FeCoNi2 (F-43m) was studied in EAM (force field), where its wavenumber of the lowest-lying optical phonon at the Brillouin zone centre (negative if imaginary) equals 214.4 cm^-1. Within DFT-LDA, orthorhombic CaHfO₃ (biaxially strained by +1% in the (100) plane) is found to have a d_max from Hf to its first coordination shell of 2.074 Å and a lattice strain perpendicular to the (100) planes of -0.687 %. Pd₄SiGe₃ (R3, no. 146) was studied in GGA-PBE, where its volume per atom equals 15.8 A^3/atom. Within MACE-MPA-0 (machine-learned potential), Sn3Ge5C2 (Imm2) (-3% biaxial strain in the (001) plane) is found to have an E_strain of 7.093 meV atom⁻¹ and a half-trace of the in-plane stress tensor (compression negative) of -1.661 GPa. In experiments on YAlO3 (P63/mmc) at ambient pressure, the volume is 12.34 Å³/atom (diffraction). Within AM05, YAlO3 (R-3) (at 2 GPa) is found to have a volume per atom of 11.2 A^3/atom. FeB-type TiSi (Pnma, no. 62) (biaxially strained by +3% in the (100) plane) was studied in DFT-LDA, where its volume per atom equals 14.6 A^3/atom. Within PBE+U, Mn₃B₂HfO₈ (Pmc2₁, no. 26) is found to have a net magnetic moment μ of 0.36 Bohr magnetons per atom. Within RPBE, Ta2O5 (Cmmm) (+1.5% uniaxial strain along [001]) is found to have an E_strain of 6.186 meV atom⁻¹ and a uniaxial tensile stress (negative in compression) of 9.279 GPa. When SnSSe (alloy, P-3m1) is measured, the band gap is 1.59 eV (nanostructure, diffuse reflectance). Janus SnSSe (P3m1, no. 156) (uniaxial strain ε = +2.4% along [112̄0]) was studied in HSE, where its calculated band gap equals 1.25 eV. MnCuZnAl (P4mm, no. 99) (at 8 gigapascals) was studied in GGA-PBE, where its near-Fermi-level density of states (DOS, window half-width ≈ 0.2 eV) equals 0.426 states/eV per atom, its Fermi-surface average of v_F equals 4.429 10⁵ m/s, its electron spin polarization in an energy window around E_F equals -25.03 % and its maximum spin magnetic moment on a single atom equals 2.357 μB. Within DFT-LDA, In5GaTe2Se4 (P3m1) (remark: doubtful: it includes the strain energy of another functional's geometry) is found to have a formation energy per atom of -0.41 eV per atom. LiNbO3-type MnSnO₃ was studied in GGA-PBEsol (remark: not the ground state), where its maximum spin magnetic moment on a single atom equals 4.405 μB.